GaSi2VO8 in I-4m2; LDA; hole effective mass mh* harmonically averaged over directions: 1.676 m_0
SnSiO4 in F222, (001) biaxial strain, ε = -1%; MACE-MPA-0 (machine-learned potential); cell volume per atom: 17.6 Å³/atom
CdPbS2 in P-4m2; LDA (remark: without LO-TO splitting); highest-frequency Γ mode without LO–TO splitting: 268 cm-1
CoPt2NiSi4 in Pm; MACE-MPA-0 (machine-learned potential); heat of formation: -0.60 eV atom⁻¹
HfWB in P3m1; WC; cell volume per atom: 14.5 Å³/atom
ZrNb2N3 in I4/mmm; PBEsol; heat of formation: -1.46 eV atom⁻¹
SnMoTe4 in P-6m2; LDA; cell volume per atom: 26.9 Å³/atom
Ge2BiSbTe5 in R3m; LDA; heat of formation: -0.12 eV atom⁻¹
ScBN2 in P4/mmm; PBEsol (remark: without LO-TO splitting); highest-frequency Γ mode without LO–TO splitting: 720 cm-1
Nb6InSi in Pm-3; PBEsol; heat of formation: -0.20 eV atom⁻¹
L12 MnPt3 in Pm-3m; r²SCAN; cell volume per atom: 15.0 Å³/atom; vs measured: volume 14.83 Å³/atom (diffraction)
h-BN in P63/mmc, +1.5% uniaxial strain along [0001], other dimensions held; non-SCC DFTB+LJ (tight binding); electron band mass: 0.59 m_0